Computed values

When rhombohedral BaTiP2 (R-3m, no. 166) is calculated with PBEsol, the formation energy from the elements is -0.98 eV atom⁻¹.
We ran HSE06 on monoclinic CrRh2 (Cm, no. 8) and found that its volume is 12.7 Å^3/atom.
We ran DD-r²SCANH on ZrTeFI (P1) and found that its theoretical bandgap is 1.70 eV.
When orthorhombic Zr4P3O (Cmmm, no. 65) is calculated with PBEsol, the volume is 16.5 Å^3/atom.
When tetragonal NaLiBa2Nb4O12 (I4/mmm, no. 139) (under an applied pressure of 9 GPa) is calculated with PBEsol, the volume is 12.2 Å^3/atom.
We ran PBEsol on hexagonal nickel carbide (P6322, no. 182) and found that its formation energy from the elements is 0.01 eV atom⁻¹. When Ni3C (R-3c) is measured, the formation enthalpy is 9.2 kcal/mol (298 K).
We ran r2SCAN on monoclinic TaIr6Ni2 (C2/m, no. 12) and found that its theoretical bandgap is 0.00 eV.
We ran PBEsol on YIn2Ga2As5 (Immm) and found that its average DOS within approximately ±0.2 eV of the Fermi level is 0.517 states/eV per atom.
We ran WC on tetragonal YRu4Si6 (I-42m, no. 121) (-4.5% uniaxial strain parallel to [110]) and found that its average DOS within approximately ±0.4 eV of the Fermi level is 0.362 states/eV per atom.
When W2Ru2Cu3Ni (Cmmm) is calculated with r²SCAN+rVV10 (remark: doubtful: it includes the strain energy of another functional's geometry), the configurational energy (Fmmm ordering taken as zero) is -3.462 meV atom⁻¹.
We ran r2SCAN on La5CoSn (P4/mmm) and found that its cell length a is 5.002 Å, its cell parameter along the c axis is 8.263 Å, its calculated density is 7.005 g/cc, its average distance from each atom to its closest neighbor is 3.135 Å, its minimum distance from Co to its nearest neighbors is 2.974 Å and its longest Co bond length in the first coordination shell is 2.974 Å.
We ran OFR2 on tetragonal lithium phosphate (I-42m, no. 121) and found that its conduction-band effective mass is 0.61 mₑ.
We ran PET-OMat-S (machine-learned potential) on hexagonal VRuGa (P63/mmc, no. 194) (at the lattice parameters of VNiGa) and found that its elastic stiffness constant C44 is 5.48 GPa, its polycrystalline Poisson's ratio ν (Hill average) is 0.433, its speed of sound (longitudinal, polycrystalline) is 5.990 km s⁻¹, its polycrystalline shear wave velocity is 2.058 km s⁻¹ and its Debye temperature from elastic constants is 297.9 K.
We ran PET-OMat-S (machine-learned potential) on Hf4CoNi3Ge4 (I-42m) and found that its VRH shear modulus G is 77.84 GPa, its VRH Young's modulus is 198.8 GPa, its elastic stiffness constant C11 is 273.7 GPa, its elastic stiffness constant C12 is 29.57 GPa, its elastic stiffness constant C13 is 123.4 GPa and its elastic stiffness constant C33 is 257.3 GPa.
When monoclinic Fe4ZnGa (C2/m, no. 12) (spiral magnetic structure, 120° turn angle) is calculated with PBEsol, the average distance from each atom to its closest neighbor is 2.444 Å.
We ran HSE06 on cubic VNi (Pm-3m, no. 221) (remark: doubtful: the cell is unstable against strain in DFT) and found that its elastic stiffness constant C11 is 159.8 GPa, its elastic stiffness constant C12 is 379.9 GPa and its elastic stiffness constant C44 is -24.08 GPa.
When monoclinic C2H6Se6 (P21/c, no. 14) is calculated with PET-OMAD-S+D3(BJ) (machine-learned potential), the volume is 15.1 Å^3/atom.
When trigonal BaCrPO6 (P312, no. 149) is calculated with r2SCAN, the volume is 12.8 Å^3/atom.
When hexagonal Pd5Pt (P-62m, no. 189) (at the lattice parameters of Pd5Ni) is calculated with MACE-MPA-0 (machine-learned potential), the bulk modulus is 204 GPa.
We ran r2SCAN on tetragonal MnFe3Te4 (P-42m, no. 111) (remark: doubtful) and found that its formation energy from the elements is -0.14 eV atom⁻¹.
We ran rev-vdW-DF2 on triclinic MnTe5F (P-1, no. 2) and found that its calculated density is 6.217 g/cc, its average distance from each atom to its closest neighbor is 2.648 Å, its cell length a is 4.213 Å, its b-axis lattice constant is 5.762 Å, its cell parameter along the c axis is 8.002 Å and its average distance from the Te site to its first coordination shell is 2.898 Å.
We ran r2SCAN on tetragonal BaSrCu2S2F2 (P4mm, no. 99) and found that its elastic stiffness constant C13 is 53.85 GPa, its elastic stiffness constant C33 is 101.5 GPa, its elastic stiffness constant C44 is 40.94 GPa, its polycrystalline Poisson's ratio ν (Hill average) is 0.295, its speed of sound (longitudinal, polycrystalline) is 4.705 km s⁻¹ and its polycrystalline shear wave velocity is 2.538 km s⁻¹.
We ran vdW-DF2 on MoB (I41/amd) (+3% uniaxial strain along [001]) and found that its volume is 11.1 Å^3/atom. Measurements on unstrained MoB (I41/amd) find a volume of 10.23 Å³/atom (diffraction).
We ran r2SCAN on trigonal MnBi2O6 (P-31m, no. 162) and found that its calculated density is 8.376 g/cc, its cell length a is 5.477 Å and its cell parameter along the c axis is 4.342 Å.